Calculated properties

| Formula | Space group | Method | Theoretical band gap [eV] | experimental value |
|---|---|---|---|---|
| MnNb₃Se₈ (manganese niobium selenide) | No. 187 | hybrid DFT (HSE06) | 0.00 | - |
| Nb₂MnRu₃ intermetallic | No. 194 | DFT (r2SCAN) | 0.00 | - |
| CsPb(BF₄)Cl₂ | No. 115 | hybrid DFT (HSE06) | 4.45 | - |
| tetragonal yttrium oxyfluoride | - | hybrid DFT (HSE06) | 6.64 | YOF (R-3m): band gap = 7.2 eV (powder) |
| RbLi₆SbO₆ | No. 166 | hybrid DFT (HSE06) | 5.21 | - |
| YbZnSn intermetallic | No. 186 | hybrid DFT (HSE06) | 0.00 | band gap = 0 eV (metallic, no gap) |
| SnS (tin monosulfide) | No. 129 | hybrid DFT (HSE06) | 1.05 | SnS (Pnma): band gap = 1.07 eV |
| TiV₅Pt₂ intermetallic | No. 115 | DFT (r2SCAN) | 0.00 | - |
| SrCoIO₆ | No. 149 | hybrid DFT (HSE06) | 4.18 | - |
| Ag2ReF7 | C2/c | DFT (r2SCAN) | 2.06 | - |
| Rb₂SnSbH | No. 11 | hybrid DFT (HSE06) | 0.93 | - |
| TcBr₂ (technetium dibromide) | No. 12 | hybrid DFT (HSE06) | 2.08 | - |